Simulation summary

PBEsol+SOC gives CoFe2Nb3 in P4/mmm a density of states within about 0.2 eV of the Fermi level of 0.993 states/eV per atom, a largest spin moment on one atom of 1.301 μB and a largest orbital moment on one atom, in size of 0.064 μB.
OFR2 predicts that CoMn2Pt in P4/mmm has a density of states within about 0.2 eV of the Fermi level of 0.540 states/eV per atom, a spin polarisation near the Fermi level of 71.62 % and a largest spin moment on one atom of 3.461 μB.
PBEsol+SOC predicts that CrPPt4Rh in P4/mmm has a density of states within about 0.2 eV of the Fermi level of 1.011 states/eV per atom, a largest spin moment on one atom of 2.591 μB and a largest orbital moment on one atom, in size of 0.115 μB.
HSE06 gives CaCoGe2Ni in P42/mmc a density of states within about 0.2 eV of the Fermi level of 0.377 states/eV per atom, a spin polarisation near the Fermi level of 7.80 % and a largest spin moment on one atom of 1.727 μB.
HSE12s predicts that Ba2TaO4 in I4/mmm has a density of states within about 0.2 eV of the Fermi level of 0.252 states/eV per atom.
HSE06 gives Co2Ni2Pt3 in I4mm (+2.4% uniaxial strain parallel to [110]) a density of states within about 0.2 eV of the Fermi level of 0.365 states/eV per atom, a spin polarisation near the Fermi level of -30.37 %, a largest spin moment on one atom of 2.466 μB, an energy relative to the unstrained cell of -6.637 meV/atom and a uniaxial stress, positive in tension of 1.962 GPa.
r2SCAN+rVV10 gives MnOBr in Pmmn a density of states within about 0.2 eV of the Fermi level of 0.327 states/eV per atom, a spin polarisation near the Fermi level of 100 % and a largest spin moment on one atom of 3.594 μB.
LDA predicts that Fe2GaInRu4 in P4/mmm has a density of states within about 0.2 eV of the Fermi level of 0.948 states/eV per atom, a spin polarisation near the Fermi level of 37.53 % and a largest spin moment on one atom of 2.792 μB.
PBEsol+SOC predicts that Co5CuNi2 in Cmmm has a density of states within about 0.2 eV of the Fermi level of 1.104 states/eV per atom, a largest spin moment on one atom of 1.630 μB and a largest orbital moment on one atom, in size of 0.078 μB.
r2SCAN+rVV10 predicts that CoGa5Sc in P4/mmm has a density of states within about 0.2 eV of the Fermi level of 0.266 states/eV per atom.
r2SCAN gives AuIn2Ni2 in P3m1 a density of states within about 0.2 eV of the Fermi level of 0.502 states/eV per atom, a shear modulus (Hill average) of 42.69 GPa, a Young's modulus (Hill average) of 114.8 GPa, an elastic constant C11 of 181.5 GPa, an elastic constant C12 of 108.3 GPa and an elastic constant C13 of 71.43 GPa.
HSE06 predicts that AgIn3N2Se2 in P-4m2 has a density of states within about 0.2 eV of the Fermi level of 0.104 states/eV per atom.
r2SCAN predicts that Sc2FeAl4Si2 in I4/mmm has a density of states within about 0.2 eV of the Fermi level of 0.437 states/eV per atom, a shear modulus (Hill average) of 64.40 GPa, a Young's modulus (Hill average) of 160.6 GPa, an elastic constant C11 of 185.1 GPa, an elastic constant C12 of 62.15 GPa and an elastic constant C13 of 61.81 GPa.
HLE17 gives MoW3 in Cmcm a density of states within about 0.2 eV of the Fermi level of 0.563 states/eV per atom.
PBEsol+SOC predicts that Co3Fe in Pm-3m (in the TiCo3 lattice) has a density of states within about 0.2 eV of the Fermi level of 1.071 states/eV per atom, a largest spin moment on one atom of 2.600 μB and a largest orbital moment on one atom, in size of 0.083 μB.
r2SCAN gives Bi2MgSn2 in Cmc21 a density of states within about 0.2 eV of the Fermi level of 0.393 states/eV per atom.
As measured, CoGeMn (hexagonal Ni2In-type, P63/mmc) has an ordered moment of 2.4 μB (for Mn, NMR). PBEsol predicts that CoGeMn in P63/mmc (-2.25% strain along the [11-20] axis, no transverse cell relaxation) has a density of states within about 0.2 eV of the Fermi level of 0.804 states/eV per atom, a spin polarisation near the Fermi level of -14.26 %, a largest spin moment on one atom of 2.389 μB, an energy relative to the unstrained cell of 6.732 meV/atom and a uniaxial stress, positive in tension of -8.358 GPa.
WC predicts that IrNV3 in Pm-3m has a density of states within about 0.2 eV of the Fermi level of 0.787 states/eV per atom.
OFR2 predicts that Cu3Au-type Ni3Sn (+1% equibiaxial strain in (001), other strain components zero) (remark: doubtful: the average over energy may be far from the value at the Fermi level itself, and can even change the other way) has a density of states within about 0.2 eV of the Fermi level of 0.702 states/eV per atom.
r2SCAN gives BaCuSn3 in I4mm (in the BaPdSn3 lattice) a density of states within about 0.2 eV of the Fermi level of 0.237 states/eV per atom.
SCAN predicts that BCo6Hf2 in Fm-3m (biaxially strained by -0.75% in the (001) plane) has a density of states within about 0.2 eV of the Fermi level of 0.268 states/eV per atom, a spin polarisation near the Fermi level of -86.12 % and a largest spin moment on one atom of 0.696 μB.
r2SCAN-L gives UNi4Zn in F-43m (+2.4% biaxial strain in the (001) plane) a density of states within about 0.2 eV of the Fermi level of 1.161 states/eV per atom, an energy relative to the unstrained cell of 10.19 meV/atom and a mean in-plane stress, positive in tension of 4.781 GPa.
r2SCAN predicts that AlB2-type VB2 in P6/mmm (-2.4% biaxial strain in the (0001) plane, other dimensions held) has a density of states within about 0.2 eV of the Fermi level of 0.372 states/eV per atom, a mean Fermi velocity of 5.253 10⁵ m/s, an energy relative to the unstrained cell of 24.96 meV/atom and a mean in-plane stress, positive in tension of -22.44 GPa.
TM gives Ga2In3PSb4 in Imm2 a density of states within about 0.2 eV of the Fermi level of 0.027 states/eV per atom.